QSGW run on Cl1 K3 Te1 (space group P2_1/m) finished: E_g^dir (QSGW) = 4.25 eV
QSGW run on In2SnTe (indium tin telluride) (space group I-42d) finished: E_g^dir (QSGW) = 0.31 eV
QSGW run on MoSi2-type OsAl2 finished: E_g^dir (QSGW) = 1.46 eV
QSGW run on Ge1 Mg6 O8 (space group Fm-3m) finished: E_g^dir (QSGW) = 9.07 eV
QSGW run on FeSi-type RuSi finished: E_g^dir (QSGW) = 0.53 eV; vs measured: band gap 0.31 eV (activated resistivity)